DFT results

Calculations on L12 FePt3 (pressure: 5 GPa) with r²SCAN (remark: not the ground state) yield a volume of 14.4 Å³/atom. In experiments on FePt3 (Pm-3m) at ambient pressure, the volume is 14.42 Å³/atom (diffraction).
With vdW-DF3-opt1, we obtain for N (space group Cmcm) (pressure: 1.5 GPa) a mean electron mass of 1.89 m_e.
With r²SCAN, we obtain for CoCrH6 (space group R-3) a density of 3.796 g/cm³, a mean distance to the nearest neighbour of 1.555 Å, a lattice constant a of 4.073 Å, a lattice constant c of 10.68 Å and a mean distance from the H site to its 2 nearest neighbours of 1.643 Å.
With r²SCAN, we obtain for Hf8Mo (space group I4/mmm) (remark: without LO-TO splitting) a top optical phonon of 183 cm-1.
With v2-sregTM, we obtain for CO2 (space group Pa-3) (pressure: 1 GPa) (remark: doubtful) a hole mass (harmonic mean over directions) of 4.417 m_e.
Calculations on SrLaZn2Si2 (space group C2/m) with PET-OMat-S (machine-learned potential) yield a bulk modulus of 62 GPa.
With PET-OMat-S (machine-learned potential), we obtain for FeCo2InN (space group P4/mmm) a volume of 11.4 Å³/atom.
With MACE-MPA-0 (machine-learned potential), we obtain for TiCo4Ga3 (space group Pmmm) an energy of formation of -0.37 eV/atom.
With PBEsol+DMFT, we obtain for Sc3VFe4 (space group R-3m) a largest lasting moment of a d shell in the paramagnet of 0.858 μB, a largest instantaneous moment of a d shell of 1.978 μB and a mass enhancement of the quasiparticles of 1.766.
With B3PW91, we obtain for Hg3Zn3S4Se2 (space group P3m1) (+1.5% uniaxial strain parallel to [11-20]) a theoretical band gap of 1.02 eV.
With PBEsol, we obtain for BaInSn4 (space group Immm) an energy of formation of -0.36 eV/atom.
With vdW-DF3-opt1, we obtain for NiAs-type MgTe (space group P6_3/mmc) a volume of 25.9 Å³/atom. Experiment gives MgTe (P63mc) a volume of 33.00 Å³/atom (diffraction).
With PBEsol, we obtain for Sr2Cu2GaGe3 (space group Amm2) a bulk modulus of 68 GPa.
Calculations on SrPbCu2As2 (space group P-3m1) with HSE06 (remark: doubtful: it includes the strain energy of another functional's geometry) yield an energy of formation of -0.50 eV/atom.
With AM05, we obtain for PdInF6 (space group P-1) (+2.4% uniaxial strain along [100]) (remark: doubtful: the average over energy may be far from the value at the Fermi level itself, and can even change the other way) a density of states within about 0.2 eV of the Fermi level of 0.597 states/eV per atom.
Calculations on KHS (space group Pmc2_1) with evGW0@r2SCAN yield a theoretical smallest direct gap of 6.144 eV.
With r²SCAN, we obtain for Ca4AgSnN2 (space group Amm2) (-1.2% uniaxial strain along [001]) a volume of 21.2 Å³/atom.
Calculations on Pd3Sb2Sn3 (space group R-3m) with PET-OMAD-S (machine-learned potential) (remark: without LO-TO splitting) yield a top optical phonon of 216 cm-1.
With HSE06, we obtain for Pb4GaTaO8 (space group Cmmm) (pressure: 4 GPa) a mean electron mass of 0.34 m_e.
Calculations on Al6PSb5 (space group Pmmm) (pressure: 1.5 GPa) with HSE06 yield a theoretical band gap of 0.00 eV.
Calculations on ordered In0.25Ga0.75As0.25Sb0.75 (space group Amm2) with r²SCAN yield an energy of formation of -0.26 eV/atom.
With optB88-vdW, we obtain for Li4NCl (space group R-3m) (+3% equibiaxial strain in (10-10), other strain components zero) a theoretical smallest direct gap of 1.827 eV.
Calculations on Pt2CuAl (space group P2/m) (+2% uniaxial strain along [001]) with WC yield a density of states within about 0.2 eV of the Fermi level of 0.488 states/eV per atom and a mean Fermi velocity of 5.092 10⁵ m/s.
Calculations on Ba3SrNb2O9 (space group P-3m1) (uniaxial ε_[11-20] = +2.4%, ε⊥ = 0) with PBEsol yield an energy relative to the unstrained cell of 4.761 meV/atom and a uniaxial stress, positive in tension of 4.366 GPa.